Computed values

Within rev-vdW-DF2, Pt$_{2}$Al$_{3}$ in P$\bar{3}$m1 is found to have a lattice constant a of 4.217 Å and a lattice constant c of 5.230 Å. In the lab, it shows a = 4.208, c = 5.172 Å (Ni2Al3 type).
cubic cesium calcium chloride was studied in optB86b-vdW, where its lattice constant a equals 5.366 Å. Measurements on it find a = 5.396 Å (perovskite).
Within PBE0, silver chromate in Pnma is found to have a lattice constant a of 10.231 Å, a lattice constant b of 6.991 Å and a lattice constant c of 5.650 Å. Experimentally, it has a = 10.063, b = 7.029, c = 5.54 Å (on the paper's own axes).
dysprosium(III) sulfide in Pnma was studied in BEEF-vdW, where its lattice constant a equals 7.347 Å, its lattice constant b equals 3.893 Å and its lattice constant c equals 15.255 Å. In experiments on it, a = 10.609, b = 3.864, c = 10.429 Å (diffraction, on the paper's own axes).
K₃SmAs₂S₈ in C2/c, #15 was studied in HSE06 hybrid DFT, where its lattice constant a equals 10.518 Å, its lattice constant b equals 19.384 Å, its lattice constant c equals 9.048 Å and its cell angle β equals 117.93 degrees.
antifluorite potassium selenide was studied in r2SCAN meta-GGA, where its lattice constant a equals 7.688 Å. Experiment gives it a = 7.692 Å (antifluorite).
alpha-cadmium sulfate was studied in optB86b-vdW, where its lattice constant a equals 6.582 Å, its lattice constant b equals 4.716 Å and its lattice constant c equals 4.752 Å. Measurements on it find a = 6.558, b = 4.698, c = 4.719 Å (diffraction, on the paper's own axes).
Re$_{2}$C in P6$_{3}$/mmc was studied in rev-vdW-DF2, where its lattice constant a equals 2.851 Å and its lattice constant c equals 9.870 Å. When Re2C (P63/mmc) is measured, a = 2.842, c = 9.858 Å (powder XRD).
Within r2SCAN meta-GGA, AlOCl in Pmmn is found to have a lattice constant a of 3.148 Å, a lattice constant b of 3.620 Å and a lattice constant c of 8.085 Å. Experimentally, it has a = 3.61, b = 3.62, c = 7.67 Å (diffraction, on the paper's own axes).
Within AM05, Fe$_{2}$Mo$_{3}$O$_{8}$ in P6$_{3}$mc is found to have a lattice constant a of 5.747 Å and a lattice constant c of 9.820 Å. When it is measured, a = 5.773, c = 10.054 Å (diffraction).
rhodium silicide in P2$_{1}$/c was studied in HSEsol, where its lattice constant a equals 4.546 Å, its lattice constant b equals 4.526 Å, its lattice constant c equals 5.486 Å and its cell angle β equals 115.92 degrees. In experiments on it, a = 4.589, b = 4.573, c = 5.524 Å (powder, on the paper's own axes).
dinickel silicide in Pnma was studied in HSEsol, where its lattice constant a equals 5.015 Å, its lattice constant b equals 3.619 Å and its lattice constant c equals 6.886 Å. In the lab, it shows a = 5.009 Å (powder, X-ray diffraction, on the paper's own axes).
chalcopyrite cadmium germanium arsenide was studied in revPBE+D3, where its lattice constant a equals 5.952 Å and its lattice constant c equals 11.200 Å. In the lab, it shows a = 5.943, c = 11.217 Å (chalcopyrite, 298 K).
coloradoite (mercury telluride) was studied in revPBE, where its lattice constant a equals 6.727 Å. When it is measured, a = 6.453 Å.
Within revTPSS, LaPdBi in F$\bar{4}$3m is found to have a lattice constant a of 6.868 Å. Experiment gives it a = 6.82 Å.
cadmium tetraphosphide in P2$_{1}$/c was studied in RPBE, where its lattice constant a equals 5.405 Å, its lattice constant b equals 5.270 Å, its lattice constant c equals 7.793 Å and its cell angle β equals 99.46 degrees. In the lab, it shows a = 5.27, b = 5.19, c = 7.66 Å (X-ray diffraction, on the paper's own axes).
NiAs-type PtSn in P6$_{3}$/mmc was studied in HSEsol, where its lattice constant a equals 4.091 Å and its lattice constant c equals 5.427 Å. As measured, PtSn (P63/mmc) has a = 4.11 Å (NiAs type).
Within optB88-vdW, cesium dihydrogen phosphate in P2$_{1}$/m is found to have a lattice constant a of 4.932 Å, a lattice constant b of 6.256 Å, a lattice constant c of 7.782 Å and a cell angle β of 107.82 degrees. Experimentally, it has a = 7.907, b = 6.388, c = 4.888 Å (monoclinic, paraelectric room-temperature phase, 300 K, powder X-ray diffraction, on the paper's own axes).
Within optB88-vdW, antifluorite beryllium carbide is found to have a lattice constant a of 4.323 Å. Experiment gives it a = 4.34 Å (CaF2 type).
Within r2SCANh, α-lithium metaborate is found to have a lattice constant a of 5.800 Å, a lattice constant b of 4.344 Å, a lattice constant c of 6.407 Å and a cell angle β of 114.77 degrees. Experimentally, it has a = 5.853, b = 4.346 Å (monoclinic, infinite BO2 chains, single crystal, P2_1/c setting, single-crystal XRD, on the paper's own axes).
PrPt in Pnma was studied in vdW-DF-cx, where its lattice constant a equals 7.302 Å, its lattice constant b equals 4.587 Å and its lattice constant c equals 5.701 Å.
Within rev-vdW-DF2, SrCrO4 in P21/c is found to have a lattice constant a of 6.738 Å, a lattice constant b of 7.402 Å, a lattice constant c of 8.602 Å and a cell angle β of 126.65 degrees. When SrCrO4 (P21/c) is measured, a = 7.065, b = 7.376, c = 6.741 Å (monazite-type, P21/n setting, powder XRD, on the paper's own axes).
Within r2SCAN+D3, Ba$_{5}$In$_{4}$Te$_{4}$S$_{7}$ in Imm2 is found to have a lattice constant a of 4.390 Å, a lattice constant b of 39.139 Å and a lattice constant c of 7.370 Å. When it is measured, a = 4.376, b = 39.11, c = 7.345 Å (293 K, diffraction, on the paper's own axes).
K4Nb2S11 in Pca21 was studied in HSEsol, where its lattice constant a equals 13.153 Å, its lattice constant b equals 7.422 Å and its lattice constant c equals 17.889 Å. Experimentally, K4Nb2S11 (Pca21) has a = 13.107, b = 7.471, c = 17.966 Å (293 K, diffraction, on the paper's own axes).
CsInTe$_{2}$ in C2/c was studied in DFT (PBEsol), where its lattice constant a equals 12.347 Å, its lattice constant b equals 12.345 Å, its lattice constant c equals 18.081 Å and its cell angle β equals 100.59 degrees.
γ-germanium nitride was studied in optB86b-vdW, where its lattice constant a equals 8.270 Å. As measured, it has a = 8.213 Å (powder, X-ray diffraction).
Within r2SCAN-L, zinc blende magnesium sulfide is found to have a lattice constant a of 5.625 Å. As measured, it has a = 5.62 Å (zincblende).
Within LAK, L12 ZrRh$_{3}$ is found to have a lattice constant a of 3.995 Å. When it is measured, a = 3.92 Å (diffraction).
Within AM05, Cr2(SO4)3 in R-3 is found to have a lattice constant a of 8.185 Å and a lattice constant c of 22.079 Å. In experiments on it, a = 8.132, c = 21.943 Å (hexagonal).
Within DFT (PBEsol), PrAs in Fm-3m is found to have a lattice constant a of 6.005 Å. In experiments on it, a = 6 Å (NaCl type (B1)).
Within HSE06 hybrid DFT, tetragonal BiOBr in P4/nmm is found to have a lattice constant a of 3.908 Å and a lattice constant c of 9.011 Å. In experiments on BiOBr (P4/nmm), a = 3.92, c = 8.09 Å (PbFCl type).
Li2SiO3 in Cmc21 was studied in BLYP, where its lattice constant a equals 9.476 Å, its lattice constant b equals 5.460 Å and its lattice constant c equals 4.778 Å. In the lab, it shows a = 9.394, b = 5.404, c = 4.649 Å (298 K, diffraction, on the paper's own axes).